First-principles data

compound & space group & experiment & functional & theoretical E$_g$ [eV] \\
\hline
CdBaTe$_2$ & P3m1 & - & r²SCAN+rVV10 & 0.96 \\
fluorite-type CuAl2 & Fm-3m & CuAl2 (CuAl2 type, I4/mcm): band gap = 0 eV (a metal, no gap) & DFT (r2SCAN) & 0.00 \\
IrRh$_3$S$_6$ & P$\bar{1}$ & - & hybrid DFT (HSE06) & 1.22 \\
BeSiN$_2$ & P$\bar{4}$2c & - & DD-RSH-CAM & 5.72 \\
ZnGa2GeN4 & Pmn21 & ZnGa2GeN4 (alloy, P63mc): band gap = 3.02 eV & an optimally tuned hybrid with spin-orbit coupling & 3.50 \\
Ca2ReAgH6 & Fm-3m & - & hybrid DFT (HSE06) & 1.89 \\
Tl$_{12}$GeO$_{16}$Te$_4$ & I$\bar{4}$3m & - & hybrid DFT (HSE06) & 2.68 \\
WTa$_2$Ti & F$\bar{4}$3m & - & DFT (r2SCAN) & 0.00 \\